DFT results

* hafnium molybdenum germanide (Hf2Mo3Ge4) [P21/c], arsenic dopant on a germanium site (next to 1 Ge, 3 Hf and 5 Mo), 1/16 substitution: r2SCAN lattice constant a 6.841 angstrom, b-axis lattice constant 6.842 angstrom, c-axis lattice parameter 6.714 angstrom, doped-site bond distance d_avg, averaged over the 9 nearest neighbours 2.687 angstrom, relative change in volume per atom 0.125 %
* Ag2 Cs2 S3 Se1 Zr1 [P1], chlorine dopant on a sulfur site (site 1 of 3), 1/12 substitution: HSE06 lattice constant a 6.199 angstrom, b-axis lattice constant 6.319 angstrom, c-axis lattice parameter 7.853 angstrom, doped-site bond distance d_avg, averaged over the 3 nearest neighbours 2.989 angstrom, relative change in volume per atom 1.227 %
* palladium phosphide sulfide (PdPS) [Pbcn]: r2SCAN+D3(BJ) lattice constant a 13.35 angstrom, b-axis lattice constant 5.677 angstrom, c-axis lattice parameter 5.696 angstrom [measured: a = 13.304, b = 5.678, c = 5.693 Å (on the paper's own axes)]
* Pt3 S2 Se4, chlorine dopant on a selenium site (site 1 of 2) in a sheet, 1/12 substitution: r2SCAN lattice constant a 3.626 angstrom, b-axis lattice constant 18.99 angstrom, distance between the outermost atomic planes 3.158 angstrom, doped-site bond distance d_avg, averaged over the 3 nearest neighbours 2.653 angstrom, relative variation of the area per atom -0.181 %
* magnesium zinc oxide (Mg5ZnO6) [R32], indium dopant on a zinc site, 1/4 substitution: r2SCAN lattice constant a 6.071 angstrom, c-axis lattice parameter 12.74 angstrom, doped-site bond distance d_avg, averaged over the 5 nearest neighbours 2.151 angstrom, relative change in volume per atom 2.263 %
* tantalum manganese silicide (TaMn2Si) [Fm-3m], germanium dopant on a silicon site, 1/8 substitution: PBEsol lattice constant a 5.818 angstrom, doped-site bond distance d_avg, averaged over the 8 nearest neighbours 2.542 angstrom, relative change in volume per atom 0.488 %
* corundum-type divanadium trioxide [R-3c], manganese dopant on a vanadium site, 6.25% Mn doping: r2SCAN lattice constant a 4.986 angstrom, c-axis lattice parameter 13.96 angstrom, doped-site bond distance d_avg, averaged over the 6 nearest neighbours 2.108 angstrom, relative change in volume per atom 0.136 %
* Sr2HfPbO6 [P21/c]: r2SCAN lattice constant a 5.815 angstrom, b-axis lattice constant 5.889 angstrom, c-axis lattice parameter 10.10 angstrom
* indium copper manganese sulfide (In2CuMnS4) [I-42m], zinc dopant on an indium site, 1/8 substitution: r2SCAN lattice constant a 5.675 angstrom, c-axis lattice parameter 11.20 angstrom, doped-site bond distance d_avg, averaged over the 4 nearest neighbours 2.369 angstrom, relative change in volume per atom -1.790 %
* magnesium tetraboride (MgB4) [Pnma], sulfur dopant on a boron site (6-fold site), 1/32 substitution: r2SCAN lattice constant a 5.400 angstrom, b-axis lattice constant 4.405 angstrom, c-axis lattice parameter 7.798 angstrom, doped-site bond distance d_avg, averaged over the 6 nearest neighbours 2.308 angstrom, relative change in volume per atom 4.312 %
* ZnTe [F-43m]: r2SCAN lattice constant a 6.112 angstrom, ρ_calc 5.613 g/cc, average nearest-neighbour interatomic distance 2.647 angstrom, shortest interatomic contact 2.647 angstrom [measured: a = 6.102 Å (sphalerite, 298 K), density 5.641 g/cm³ (sphalerite type, 298 K, X-ray diffraction)]
* Sr2Ag4Zn3In [C222], Cu substituting for Zn (8-fold site), 1 in 9: r2SCAN lattice constant a 6.340 angstrom, b-axis lattice constant 6.305 angstrom, c-axis lattice parameter 11.22 angstrom, doped-site bond distance d_avg, averaged over the 8 nearest neighbours 2.913 angstrom, relative change in volume per atom -0.587 %
* Nb4AsP3 [Cm], Te substituting for As (site 1 of 2), 1 in 4: r2SCAN lattice constant a 15.38 angstrom, b-axis lattice constant 3.398 angstrom, c-axis lattice parameter 12.07 angstrom, doped-site bond distance d_avg, averaged over the 6 nearest neighbours 2.699 angstrom, relative change in volume per atom 1.397 %
* niobium molybdenum aluminum carbide (Nb3MoAl2C2) [P3m1]: r2SCAN lattice constant a 3.091 angstrom, c-axis lattice parameter 13.76 angstrom
* MoPt5Cu4 [P4/mmm], Pd substituting for Pt (site 2 of 3), 20% Pd: r2SCAN lattice constant a 2.762 angstrom, c-axis lattice parameter 18.05 angstrom, doped-site bond distance d_avg, averaged over the 12 nearest neighbours 2.721 angstrom, relative change in volume per atom -0.223 %
* LaRh2NiB [P2/m], Fe substituting for Ni, 1 in 6: r2SCAN lattice constant a 4.094 angstrom, b-axis lattice constant 4.264 angstrom, c-axis lattice parameter 4.263 angstrom, doped-site bond distance d_avg, averaged over the 2 nearest neighbours 2.054 angstrom, relative change in volume per atom 0.373 %